According to TASK, VInCaF6 (P312) (+1% [0001] uniaxial strain) has a magnetization M of 0.22 μB/atom.
At the vdW-DF level, cubic BiFeO3 (remark: not the ground state) shows a magnetization M of 0.00 μB/atom. In experiments on BiFeO3 (perovskite), the saturation moment per atom is 0.01 μB (in a saturating field, 5 K, weak ferromagnetism of canted antiferromagnet, epitaxial film, SQUID magnetometry).
According to PBEsol, Ga4Fe5Si (P4/mmm) has a magnetization M of 0.22 μB/atom.
At the optPBE-vdW level, IrU (P2_1/c) shows a magnetization M of 0.67 μB/atom. Experimentally, it has a saturation moment per atom of 0.25 μB (2 K, magnetisation along the easy axis).
According to LDA, FePd (Pm-3m) (remark: not the ground state) has a magnetization M of 1.67 μB/atom. As measured, FePd (alloy, Fm-3m) has a saturation moment per atom of 1.685 μB (magnetic induction).
According to r2SCAN, In2VF6 (C2/m) (spins ferromagnetic) has a magnetization M of 0.11 μB/atom.
According to PBEsol+SOC, TiMnCoGa (F-43m) (-0.8% biaxial strain in the (001) plane) has a magnetization M of 0.23 μB/atom.
At the r2SCAN level, Co2SrBa3O9 (P-3m1) (same cell size and shape as Ba3SrIr2O9) shows a magnetization M of 0.27 μB/atom.
At the BLYP+SOC level, CoCdF5 (Immm) (AFM stacking of FM (110) layers) shows a magnetization M of 0.00 μB/atom.
At the r2SCAN level, natrochalcite-type RbH3Cu2S2O10 (remark: not the ground state) shows a magnetization M of 0.11 μB/atom.
At the PBEsol level, post-perovskite Fe2O3 (Cmcm) (+1.2% biaxial strain in the (010) plane) shows a magnetization M of 1.20 μB/atom. Experiment gives unstrained Fe2O3 (maghemite (γ)) a saturation moment per atom of 0.472 μB (0 K).
At the LDA level, L10 CoPt (P4/mmm) (spins parallel) shows a magnetization M of 1.04 μB/atom. In experiments on CoPt (P4/mmm), the net moment is 1.2 μB/atom.